beta-As2Te3 [R-3m] was studied in rev-vdW-DF2 (remark: doubtful: the gap is so narrow that the bands may be crossed or inverted), where its computed VBM–CBM gap equals 0.1 eV. In the lab, As2Te3 (amorphous) shows an optical gap of 0.83 eV (300 K, liquid quenched).
Within hybrid DFT (HSE06), Tl2Te [P-3m1] (+4.5% biaxial strain in the (0001) plane) (remark: doubtful: two programs disagree under PBEsol) is found to have a unit-cell parameter a of 5.030 Å.
Within GAM, tetragonal Cs2InF5 [P4/mmm, tetragonal] is found to have a G_Hill of 9.30 GPa, a Young's modulus (Voigt–Reuss–Hill average) of 23.93 GPa, a C11 of 29.54 GPa, a C12 of 3.74 GPa and a C13 of 11.35 GPa.
orthorhombic Sr2TaNO3 [Immm, orthorhombic] (-1.5% (001) biaxial strain) was studied in DFT (PBEsol), where its computed smallest direct gap equals 0.545 eV.
C8H6N2O2S4 [P-1] was studied in r2SCAN+rVV10, where its cell volume per atom equals 12 Å3/atom. Experimentally, it has a volume of 12.81 Å³/atom (298 K, diffraction).
Within r2SCAN+rVV10, cubic TiIrCoAl [F-43m, cubic] is found to have a near-Fermi-level density of states (DOS, window half-width ≈ 0.2 eV) of 0.270 states/eV per atom, an avg. Fermi velocity v_F of 4.659 10⁵ m/s, a spin polarisation in the vicinity of the Fermi level of 99.89 % and a maximum site-projected spin moment of 1.287 μB.
Within DFT (PBEsol), ZnAl2O4 spinel [Fd-3m] (-1% uniaxial strain along [110]) is found to have an average electron effective mass of 0.35 m_e.
Within hybrid DFT (HSE06), hexagonal CoWSb2 [P6_3/mmc, hexagonal] (remark: without LO-TO splitting) is found to have a highest Γ-point phonon frequency of 253 1/cm.